Simulation summary

## antiperovskite InSc3N, uniaxial strain ∥ [110]: -1.2%
HISS results
mean atomic volume: 17.4 Å³ per atom
experimental value: unstrained InSc3N (Pm-3m): volume 17.60 Å³/atom (diffraction)

## WCdN2 (P63/mmc, #194), using the ZnWN2 cell parameters
LAK results
calculated minimum direct band gap: 1.801 eV

## AgAlSeTe (Cc)
HSE06 hybrid DFT results
calculated energy gap: 2.11 eV

## beryllium monosulfide (P4/nmm, #129)
HSE06+BSE results
refractive index n at 589 nm with electron-hole interaction: 2.350

## MoWTa2N4 (Amm2, #38)
DFT (PBEsol) results
mean density of states in a window of roughly ±0.2 eV centred on EF: 0.396 states/eV per atom
GH: 209.7 GPa
E_VRH: 530.1 GPa
νH: 0.264
isotropic aggregate VP: 6.820 km/s
polycrystalline transverse sound velocity: 3.862 km/s

## Zn6Zr4NbTi (I4/mmm, #139)
rVV10 results
remark: doubtful: it includes the strain energy of another functional's geometry
E_f: -0.19 eV/atom

## Sb2Al3As5 (I-4m2, #119), at 3 GPa
DFT (PBEsol) results
lowest optical-branch frequency at the BZ center (negative for an imaginary mode): -33.03 cm-1

## Te4Sb3AsI4 (Cm, #8)
rVV10 results
average electron effective mass: 0.19 m_e